When monoclinic ordered InSe$_{0.75}$S$_{0.25}$ in Cm ((100) biaxial strain, ε = -3%) is calculated with PBE+D3(BJ), the unit cell dimension a is 17.03 Å, the lattice parameter b is 3.879 Å, the unit cell dimension c is 6.715 Å, the ρ$_{calc}$ is 5.500 g/cm^3, the average nearest-neighbour interatomic distance is 2.589 Å and the min. Se–1NN distance is 2.624 Å.

We ran PBE+U on monoclinic potassium nickel fluoride KNi$_{2}$F$_{6}$ in C2/c and found that its unit cell dimension a is 10.25 Å, its lattice parameter b is 10.16 Å, its unit cell dimension c is 7.140 Å and its conventional unit cell angle β is 134.1 °.

We ran GGA-PBE on fluorite hafnium dioxide (pressurized to 12 GPa) and found that its unit cell dimension a is 5.000 Å, its ρ$_{calc}$ is 11.19 g/cm^3, its average nearest-neighbour interatomic distance is 2.165 Å, its min. Hf–1NN distance is 2.165 Å, its longest Hf–X distance (X = first-shell neighbor) is 2.165 Å and its volumetric strain is -4.246 %. In the lab, HfO2 (cubic, Fm-3m) at ambient pressure shows a density of 10.43 g/cm³. In the lab, HfO2 (fluorite, Fm-3m) at ambient pressure shows a = 5.12 Å.

We ran GGA-PBE on a sheet of Hf$_{2}$TiS$_{3}$Se$_{3}$ and found that its unit cell dimension a is 6.299 Å, its average nearest-neighbour interatomic distance is 2.522 Å, its vertical distance between the top and bottom atoms is 2.992 Å, its min. Ti–1NN distance is 2.474 Å and its longest Ti–X distance (X = first-shell neighbor) is 2.584 Å.

We ran GGA-PBEsol on tetragonal Fe-Co-Ni compound Fe$_{7}$Co$_{4}$Ni$_{3}$ in P4/mmm and found that its unit cell dimension a is 2.854 Å, its unit cell dimension c is 18.90 Å, its ρ$_{calc}$ is 8.657 g/cm^3, its average nearest-neighbour interatomic distance is 2.425 Å, its min. Fe–1NN distance is 2.420 Å and its longest Fe–X distance (X = first-shell neighbor) is 2.854 Å.

We ran PBE+U on rhombohedral copper cobalt fluoride CuCoF$_{3}$ in R-3c and found that its unit cell dimension a is 5.473 Å and its unit cell dimension c is 13.99 Å.

When trigonal TiSi$_{3}$O$_{8}$ in P3 (pressurized to 1.5 GPa) is calculated with r2SCAN meta-GGA, the unit cell dimension a is 5.063 Å, the unit cell dimension c is 8.889 Å, the ρ$_{calc}$ is 2.188 g/cm^3 and the average nearest-neighbour interatomic distance is 1.625 Å.

We ran GGA-PBEsol on triclinic Sn$_{2}$SiGeSe$_{8}$ in P-1 and found that its unit cell dimension a is 6.421 Å, its lattice parameter b is 6.483 Å, its unit cell dimension c is 7.074 Å, its ρ$_{calc}$ is 5.502 g/cm^3, its average nearest-neighbour interatomic distance is 2.521 Å and its min. Se–1NN distance is 2.363 Å.

When orthorhombic vanadium niobium oxide VNbO$_{4}$ in Cmmm ((010) biaxial strain, ε = +2%) is calculated with GGA-PBEsol, the unit cell dimension a is 6.700 Å, the lattice parameter b is 6.600 Å, the unit cell dimension c is 3.013 Å, the ρ$_{calc}$ is 5.181 g/cm^3, the average nearest-neighbour interatomic distance is 1.991 Å and the min. O–1NN distance is 1.977 Å.

When InGaAlN3 in Cm (+1.2% biaxial strain in the (010) plane) is calculated with GGA-PBE, the unit cell dimension a is 12.38 Å, the lattice parameter b is 3.269 Å, the unit cell dimension c is 7.949 Å, the ρ$_{calc}$ is 5.425 g/cm^3, the average nearest-neighbour interatomic distance is 1.969 Å and the min. Al–1NN distance is 1.871 Å.

We ran GGA-PBE on orthorhombic titanium monosilicide in Cmmm ((001) biaxial strain, ε = +3%) and found that its unit cell dimension a is 3.752 Å, its lattice parameter b is 4.354 Å, its unit cell dimension c is 3.711 Å, its ρ$_{calc}$ is 4.161 g/cm^3, its average nearest-neighbour interatomic distance is 2.638 Å and its min. Ti–1NN distance is 2.638 Å. In experiments on unstrained TiSi (FeB type, Pnma), the density is 4.34 g/cm³.

When Cd5Hg3Te8 in Pm (-3% biaxial strain in the (010) plane) is calculated with DFT-LDA, the unit cell dimension a is 7.621 Å, the lattice parameter b is 4.713 Å, the unit cell dimension c is 14.47 Å, the ρ$_{calc}$ is 6.982 g/cm^3, the average nearest-neighbour interatomic distance is 2.752 Å and the min. Hg–1NN distance is 2.749 Å.

When La2Ni4Zn3Ge3 in P6/mmm (+1.2% biaxial strain in the (0001) plane) is calculated with GGA-PBEsol, the unit cell dimension a is 5.344 Å, the unit cell dimension c is 7.870 Å, the ρ$_{calc}$ is 7.905 g/cm^3, the average nearest-neighbour interatomic distance is 2.594 Å, the min. Zn–1NN distance is 2.512 Å and the longest Zn–X distance (X = first-shell neighbor) is 2.672 Å.

We ran PBE+U on orthorhombic cesium lithium chromium oxide CsLiCrO$_{3}$ in Cmcm and found that its unit cell dimension a is 5.523 Å, its lattice parameter b is 13.51 Å and its unit cell dimension c is 5.463 Å.

We ran GGA-PBE on Tb3Ni2Tl2P4 in P-3m1 and found that its unit cell dimension a is 3.981 Å and its unit cell dimension c is 17.45 Å.

When Si5GeN8 in Cc is calculated with r2SCAN meta-GGA, the unit cell dimension a is 7.805 Å, the lattice parameter b is 13.56 Å, the unit cell dimension c is 5.675 Å, the ρ$_{calc}$ is 3.594 g/cm^3, the average nearest-neighbour interatomic distance is 1.734 Å and the conventional unit cell angle β is 90.61 °.

When trigonal PbSiGe$_{2}$ in P3m1 (-0.75% [11-20] uniaxial strain) is calculated with GGA-PBEsol, the unit cell dimension a is 4.168 Å, the unit cell dimension c is 6.925 Å, the ρ$_{calc}$ is 6.096 g/cm^3, the average nearest-neighbour interatomic distance is 2.487 Å, the min. Ge–1NN distance is 2.412 Å and the longest Ge–X distance (X = first-shell neighbor) is 2.721 Å.

When monoclinic ordered Hf$_{0.25}$Ti$_{0.75}$O$_{2}$ in Pm ((001) biaxial strain, ε = -2%) is calculated with GGA-PBEsol, the unit cell dimension a is 5.913 Å, the lattice parameter b is 3.714 Å, the unit cell dimension c is 9.367 Å, the ρ$_{calc}$ is 3.634 g/cm^3, the average nearest-neighbour interatomic distance is 1.846 Å and the min. Hf–1NN distance is 1.911 Å.

When rhombohedral Cs$_{6}$OCl$_{4}$ in R-3c (+0.8% [11-20] uniaxial strain) is calculated with GGA-PBEsol, the unit cell dimension a is 13.13 Å, the unit cell dimension c is 16.49 Å, the ρ$_{calc}$ is 3.846 g/cm^3, the average nearest-neighbour interatomic distance is 3.054 Å, the min. O–1NN distance is 2.813 Å and the longest O–X distance (X = first-shell neighbor) is 2.820 Å. As measured, unstrained Cs6OCl4 (R-3c) has a = 13.247, c = 16.58 Å (diffraction).

When tetragonal barium titanium tantalum oxide Ba$_{2}$TiTaO$_{6}$ in P4/mmm (+0.8% [001] uniaxial strain) is calculated with r2SCAN meta-GGA, the unit cell dimension a is 4.045 Å, the unit cell dimension c is 8.187 Å, the ρ$_{calc}$ is 7.433 g/cm^3, the average nearest-neighbour interatomic distance is 2.175 Å, the min. O–1NN distance is 2.014 Å and the longest O–X distance (X = first-shell neighbor) is 2.079 Å.

We ran GGA-PBE on orthorhombic PbSiGe$_{6}$ in Amm2 (-0.8% [010] uniaxial strain) and found that its unit cell dimension a is 4.152 Å, its lattice parameter b is 8.265 Å, its unit cell dimension c is 11.87 Å, its ρ$_{calc}$ is 5.470 g/cm^3, its average nearest-neighbour interatomic distance is 2.519 Å and its min. Si–1NN distance is 2.518 Å.

We ran GGA-PBE on RuCoIr2Si8 in P2/m (at 2.5 GPa) and found that its unit cell dimension a is 6.965 Å, its lattice parameter b is 3.855 Å, its unit cell dimension c is 6.996 Å, its ρ$_{calc}$ is 7.284 g/cm^3 and its average nearest-neighbour interatomic distance is 2.358 Å.

We ran GGA-PBEsol on trigonal Pd-Au-Sn compound Pd$_{3}$AuSn$_{2}$ in P-3m1 (+2% [1-100] uniaxial strain) and found that its unit cell dimension a is 4.600 Å, its unit cell dimension c is 5.680 Å, its ρ$_{calc}$ is 12.23 g/cm^3, its average nearest-neighbour interatomic distance is 2.719 Å, its min. Sn–1NN distance is 2.659 Å and its longest Sn–X distance (X = first-shell neighbor) is 3.187 Å.

When lonsdaleite (carbon) (pressurized to 4 GPa) is calculated with GGA-PBEsol, the unit cell dimension a is 2.494 Å, the unit cell dimension c is 4.152 Å, the ρ$_{calc}$ is 3.568 g/cm^3, the average nearest-neighbour interatomic distance is 1.531 Å, the min. C–1NN distance is 1.531 Å and the longest C–X distance (X = first-shell neighbor) is 1.554 Å. When C (P63/mmc) at ambient pressure is measured, a = 2.518, c = 4.178 Å (polycrystal, XRD). When C (hexagonal, P63/mmc) at ambient pressure is measured, the density is 2.26 g/cm³ (293 K).